First-principles data

Compound & Symmetry & Case & Functional & Remark & Result & expt. \\
\hline
Ag2O3 & Fdd2 & biaxially strained by -3% in the (100) plane & r2SCAN0 & - & computed minimum vertical band gap 3.101 eV; strain energy per atom 14.88 meV atom⁻¹; direction-averaged in-plane stress σip (positive for tension) -6.695 GPa & - \\
PdNiIn2 & Fm-3m & - & PBEsol+DMFT & - & maximum long-time d-shell magnetic moment in the paramagnetic phase 0.054 μ_B; max. instantaneous d moment 0.930 μ_B; effective mass enhancement 1.178 & - \\
Ba2RuZnO6 & Fm-3m & - & PBEsol+DMFT & not the ground state & maximum long-time d-shell magnetic moment in the paramagnetic phase 1.446 μ_B; max. instantaneous d moment 2.106 μ_B & - \\
Au2Cu3 & I4/mmm & at 6 GPa & LAK & - & DOS within ~0.2 eV of EF 0.265 states/eV per atom & - \\
Sr2CaPbTe4 & P2/m & - & RS-DDH & - & computed minimum vertical band gap 2.943 eV & - \\
AlSeH & P1 & - & optB88-vdW & - & volume 21.7 Å3/atom & - \\
rhombohedral BiAlO3 & - & under biaxial strain of +2.4% in the (11-20) plane, other dimensions fixed & DD-RSH-CAM & - & computed band gap Eg 5.15 eV & - \\
ZnGa2SnN4 & I-4 & - & GGA-PBEsol & - & formation energy from the elements -0.31 eV per atom & - \\
SrZnGa & P63/mmc & - & HSEsol & doubtful: it relaxed to a cell whose proportions differ from the given one's by over 8%; without LO-TO splitting & maximum zone-center phonon frequency (no LO-TO splitting) 173 cm-1 & - \\
MgZrO3 & R-3c & - & DFT-LDA & - & average high-frequency dielectric constant 4.457; direction-averaged n(0) 2.111; ne − no 0.038 & - \\
CdGaAsSe & R3m & - & DD-RSH-CAM & - & computed minimum vertical band gap 1.095 eV & - \\
ordered MgS0.2Se0.8 & I4/mmm & under biaxial strain of +1.5% in the (001) plane, other dimensions fixed & GGA-PBEsol & - & strain energy per atom 4.238 meV atom⁻¹; direction-averaged in-plane stress σip (positive for tension) 2.270 GPa & - \\
RuRh2Pt & P4/mmm & - & r2SCAN meta-GGA & - & formation energy from the elements -0.04 eV per atom & - \\
IrSb & P63/mmc & - & GGA-PBEsol & without LO-TO splitting & maximum zone-center phonon frequency (no LO-TO splitting) 182 cm-1 & - \\
MgK2ZnH4F2 & I4/mmm & - & GGA-PBEsol & - & hole conductivity effective mass (directional harmonic mean) 0.491 m₀; Hill shear modulus 16.68 GPa; VRH-averaged elastic modulus E 44.37 GPa; largest normal-mode wavenumber at the simulation cell's Brillouin-zone center 1475 cm-1; Poisson's ratio νH in the Hill approximation 0.330; longitudinal sound velocity vl (polycrystalline) 4.840 km/s & - \\
chalcopyrite MgSiN2 & - & - & GAM & - & volume 10.7 Å3/atom & - \\
Ta2TiSi2C5 & P3m1 & biaxially strained by -4.5% in the (11-20) plane & r2SCAN+rVV10+SOC & - & DOS within ~0.2 eV of EF 0.213 states/eV per atom & - \\
KLiPdCl6 & P312 & -1.6% biaxial strain in the (11-20) plane & HSE06 hybrid DFT & - & computed band gap Eg 2.68 eV & - \\
TaVMoS6 & P3m1 & - & GGA-PBEsol & doubtful: it includes the strain energy of another functional's geometry & formation energy from the elements -1.07 eV per atom & - \\
MgAl2GeN4 & I-4 & - & r2SCAN meta-GGA & doubtful & hole conductivity effective mass (directional harmonic mean) 1.522 m₀ & - \\
RbTlCuAuI4 & C2 & - & HSE06 hybrid DFT & - & largest normal-mode wavenumber at the simulation cell's Brillouin-zone center 242.6 cm-1 & - \\
WPt2In & P4/mmm & - & r2SCAN meta-GGA & - & formation energy from the elements -0.26 eV per atom & - \\
ordered Ba0.5Sr0.5Si2 & Immm & - & GGA-PBEsol & - & B0 54 GPa & - \\
Ba2AuAs & R3m & - & DFT-LDA & - & electron effective mass 0.32 m₀ & - \\
CsIF6 & R-3 & biaxially strained by -1% in the (10-10) plane & HISS & - & computed minimum vertical band gap 5.791 eV & - \\
K2Pt & Fm-3m & - & GGA-PBEsol & - & computed minimum vertical band gap 1.500 eV & - \\
InGaO3 & Cmc21 & - & HSE06+D3(BJ) & - & volume 12.2 Å3/atom & InGaO3 (P63/mmc): volume = 11.42 Å³/atom (diffraction) \\
HfPt5Al4 & P4/mmm & - & SevenNet-0 (machine-learned potential) & without LO-TO splitting & maximum zone-center phonon frequency (no LO-TO splitting) 308 cm-1 & - \\
NbRhPtAg & I-4m2 & - & r2SCAN+SOC & - & formation energy from the elements -0.37 eV per atom & - \\
Ti3NbMoSi3 & P4mm & - & r2SCAN meta-GGA & - & formation energy from the elements -0.36 eV per atom & - \\
Cd2Zn3SSe4 & R3m & - & GGA-PBEsol & - & hole conductivity effective mass (directional harmonic mean) 0.268 m₀; Hill shear modulus 22.50 GPa; VRH-averaged elastic modulus E 60.06 GPa; elastic modulus C11 94.68 GPa; elastic modulus C12 43.89 GPa & - \\
BaMnGe & P4/nmm & biaxially strained by -2% in the (100) plane & GGA-PBEsol & doubtful: this method may have relaxed the cell to another structure than the given one & lowest zone-center optical phonon frequency (negative if imaginary) 61.33 cm-1 & - \\